Formula & Space group & System & Method & Remark & Result & measured \\
\hline
Ge6Se5Sn2Te3 & No. 6 & - & DFT-LDA & - & m_h* (harmonic average over directions) 0.311 m0 & - \\
2H-GeSi & - & - & AM05 & doubtful: it includes the strain energy of another functional's geometry & relative total energy (Pmma phase taken as zero) 15.62 meV atom⁻¹ & - \\
hcp zinc metal & No. 194 & +2.25% equibiaxial strain in (11-20) & DFT-LDA & - & minimum optical phonon frequency ω_min at the Γ point (imaginary modes negative) 70.33 cm⁻¹ & - \\
GaO6Sc3 & No. 146 & +1.5% equibiaxial strain in (11-20) & revTPSS & doubtful & average electron effective mass 1.70 m0 & - \\
germanium-I & - & - & GFN1-xTB (tight binding) & - & Voigt–Reuss–Hill shear modulus 33.82 GPa; Young's modulus (Voigt–Reuss–Hill average) 87.30 GPa; elastic stiffness constant C11 105.1 GPa; elastic stiffness constant C12 51.61 GPa; elastic stiffness constant C44 39.58 GPa; Poisson's ratio (Voigt–Reuss–Hill average) 0.290 & shear modulus = 54.5 GPa (isotropic aggregate from single-crystal elastic data), Young's modulus = 138 GPa, C11 = 128.9 GPa (cubic, single crystal), C12 = 48.3 GPa (diamond, 300 K), C44 = 67.1 GPa (single crystal, 298 K), Poisson's ratio = 0.27 (diamond, 300 K) \\
Ba2ZrSnO6 & P4/mmm & - & HSE06 hybrid DFT & - & calculated band gap 5.09 eV & BaZr0.5Sn0.5O3 (alloy, Pm-3m): band gap = 4.2 eV (UV-vis diffuse reflectance at room temperature) \\
GeSiTa2 & No. 25 & - & DFT (PBEsol) & - & longest Ta bond length in the first coordination shell 3.174 Å & - \\
hafnium trisulphide & - & 2D sheet, biaxially strained in plane by +2.4% & PW91 & - & calculated band gap 1.24 eV & - \\
SiSn & No. 156 & - & DFT (PBE) & - & formation enthalpy 0.20 eV atom⁻¹ & - \\
HfO5W & No. 107 & - & LAK & doubtful: it includes the strain energy of another functional's geometry & formation enthalpy -2.86 eV atom⁻¹ & - \\
GeHfNi & No. 129 & fixed PdNiGe cell & RPBE & - & DOS within ~0.2 eV of E_F 0.433 states/eV per atom & - \\
Ba2O6PbZr & No. 123 & +1.5% uniaxial strain parallel to [001] & DFT (PBEsol) & - & atomic volume 15.2 Å^3/atom & - \\
SnSe & - & sheet & DFT (PBEsol) & - & minimum optical phonon frequency ω_min at the Γ point (imaginary modes negative) 25.37 cm⁻¹ & - \\
Al2CuZr & No. 129 & - & DFT (PBE) & - & compression modulus 102 GPa & - \\
VTiCN & P4/mmm & +2% uniaxial strain along [001] & DFT (PBEsol) & - & atomic volume 9.2 Å^3/atom & - \\
Mg2S3SeZn2 & No. 156 & - & DFT (PBEsol) & - & atomic volume 21.7 Å^3/atom & - \\
Al8CuNiTi2 & No. 123 & - & SevenNet-l3i5 (machine-learned potential) & without LO-TO splitting & highest-frequency Γ mode without LO–TO splitting 423 cm⁻¹ & - \\
Ba2HfO4 & No. 139 & - & DFT (PBEsol) & - & minimum optical phonon frequency ω_min at the Γ point (imaginary modes negative) 88.04 cm⁻¹ & - \\
AlGaNP & No. 156 & - & DFT (PBE) & - & atomic volume 15.7 Å^3/atom & - \\
CuNaO4Sc2 & No. 12 & - & WC & - & formation enthalpy -2.68 eV atom⁻¹ & - \\
Cd2MnO4Zn & No. 156 & - & PET-OMat-S (machine-learned potential) & - & atomic volume 15.1 Å^3/atom & - \\
AlAs3GaIn & No. 156 & - & LAK & - & average electron effective mass 0.07 m0 & - \\
TaZrSe4 & P-3m1 & - & vdW-DF & - & DOS within ~0.4 eV of E_F 0.492 states/eV per atom & - \\
Al5P3As2 & I-4m2 & - & LAK & doubtful & average electron effective mass 0.41 m0 & - \\
CrPtTe4 & P2/m & - & DFT-LDA & - & DOS within ~0.2 eV of E_F 0.408 states/eV per atom; spin polarization near the Fermi level 22.07 %; largest local spin magnetic moment μ_spin 2.739 Bohr magnetons & - \\
O4SiW & No. 65 & - & SevenNet-0 (machine-learned potential) & - & compression modulus 233 GPa & - \\
MoSe5Te3W3 & No. 156 & - & DFT-LDA & - & atomic volume 21.3 Å^3/atom & - \\
HfO6Sr2Ti & No. 123 & - & TASK & doubtful & m_h* (harmonic average over directions) 1.354 m0 & - \\
In4NSb3 & No. 156 & - & PBE+D3(BJ) & - & DOS within ~0.2 eV of E_F 0.223 states/eV per atom & - \\
O6PbSr2Zr & No. 225 & - & SevenNet-0+D3(BJ) (machine-learned potential) & - & minimum optical phonon frequency ω_min at the Γ point (imaginary modes negative) -187.5 cm⁻¹ & - \\
AlN4Sc3 & No. 65 & -1.6% equibiaxial strain in (001) & RPBE & - & calculated E_g^dir 0.241 eV & - \\
Al3AsIn2P4 & No. 160 & - & PET-MAD-S 1.6 (machine-learned potential) & - & atomic volume 23.0 Å^3/atom & - \\